crystal, space group, case, theory, remark, calculated Eg [eV], measured
GaTeCl, Pnnm, "sheet, 3 layers", HSE06+D3(BJ)-ATM, -, 3.13, -
AsP4Sb3, No. 1, -, PBE+D3(BJ), -, 0.00, -
(100) zirconium oxide surface, No. 137, 9.0 Å film, r2SCAN, -, 3.48, "bulk ZrO2 (tetragonal, P42/nmc): band gap = 5.8 eV"
(010) AlAs3Ga2 surface, No. 44, 12.1 Å film, PBEsol, -, 0.84, -
(010) ordered Ga0.5Al0.5Sb surface, No. 26, 22.5 Å film, r2SCAN, -, 0.79, -
(110) tin(IV) sulfide surface, No. 122, 5.7 Å film, HSEsol, -, 2.75, bulk SnS2 (P-3m1): band gap = 2.17 eV
(110) aluminum arsenide surface, -, 8.1 Å film, HSE06+D3(BJ), -, 1.87, "bulk AlAs (F-43m): band gap = 2.17 eV (indirect, approximate)"
(11-20) ordered CdS0.2Te0.8 surface, No. 160, 9.2 Å film, SCAN, -, 1.62, -
boron nitride, No. 187, -, r2SCAN, -, 4.86, optical gap = 6.04 eV (deep-UV cryogenic micro-photoluminescence of the exciton)
ordered SnSe0.5Te0.5, No. 166, -, r2SCAN, -, 0.00, -
ordered W0.75Mo0.25Te0.75Se1.25, No. 6, -, HSEsol, -, 0.00, -
(11-20) Mo6W surface, No. 148, 5.9 Å film, PBE, -, 0.00, -
wurtzite ZnTe, P63mc, "(11-20) surface, 8.5 Å film", HSE06@PBE, -, 2.97, "ZnTe (P63mc): optical gap = 3.13 eV (nanostructure, 1.5 nm, (11-20) face, UV-Vis absorption)"
MoSi2-type Ti2Pd, I4/mmm, "(110) surface, 6.6 Å film", PBE, -, 0.00, -
MoS4Sn, No. 12, "isolated sheet, 2 layers", LDA, -, 0.00, -
InSeTeY, No. 160, -, PBEsol, doubtful: the gap is so narrow that the bands may be crossed or inverted, 0.02, -
(110) zinc-blende ZnO surface, -, 8.2 Å film, HSE06@PBE, -, 2.82, "bulk ZnO (zinc blende, F-43m): band gap = 3.27 eV"
YSc2AlN4, I4/mmm, -, SCAN, -, 0.75, -
(0001) hexagonal close-packed germanium surface, -, 12.5 Å film, PW91, -, 0.00, -
Bi2GeTe4, No. 166, "isolated sheet, 2 layers", LDA, -, 0.64, bulk Bi2GeTe4 (R-3m): band gap = 0.18 eV
ilmenite NiTiO3, R-3, "(0001) surface, 13.8 Å film", PBEsol+U, -, 1.21, -
Ga4AlAsP2Sb2, Cm, -, HSE06@PBE, -, 0.99, -
(110) ordered Ge0.5Si0.5O2 surface, No. 20, 15.0 Å film, PBE, -, 4.20, -
(100) HgMg3O6Zn2 surface, No. 5, 14.7 Å film, PBE0+D4, -, 3.42, -
InO3Sc, No. 161, -, mBJ, -, 4.49, -
(11-20) zinc germanium nitride surface, No. 160, 9.7 Å film, vdW-DF2, -, 0.27, "bulk ZnGeN2 (orthorhombic, Pna21): band gap = 3.3 eV"
BeZnO2, P3m1, "(11-20) surface, 7.4 Å film", HSE06, -, 4.13, -
Ge3Pd2Pt4, No. 38, -, AM05, -, 0.00, -
Cd6SSe4Te, No. 8, -, GLLB-SC, -, 1.11, -
(010) Ge3Si2Sn surface, No. 44, "18.2 Å film, hydrogen-capped", HSE06@PBE, -, 1.04, -
(10-10) 4H-silicon carbide surface, No. 186, "5.3 Å film, hydrogen-capped", HSE06@PBE, -, 4.23, "bulk SiC (4H, P63mc): band gap = 3.25 eV (indirect)"
cubic double perovskite barium zinc tungstate, -, -, PBEsol, -, 2.94, -